C12H12N10NiO4S2 (P-1): theory against experiment

Volume. Experiment gives 11.49 Å³/atom (293 K, diffraction). Calculations give 10.85 Å³/atom with r²SCAN+rVV10.